First-principles data

| Crystal | System | Method | Density of states within about 0.2 eV of the Fermi energy [states/eV per atom] | Average Fermi velocity [10⁵ m/s] | Isotropic shear modulus μ (Hill approximation) [GPa] | VRH Young's modulus [GPa] | Elastic modulus C$_{11}$ [GPa] | Elastic modulus C$_{12}$ [GPa] | measured |
|---|---|---|---|---|---|---|---|---|---|
| L12 ScAl$_3$ | at 15 GPa | GGA-PBEsol | 0.268 | 8.467 | 107.0 | 258.7 | 273.2 | 85.88 | ScAl3 (Pm-3m) at ambient pressure: shear modulus = 68 GPa, Young's modulus = 164.2 GPa (polycrystal, ultrasonic pulse echo) |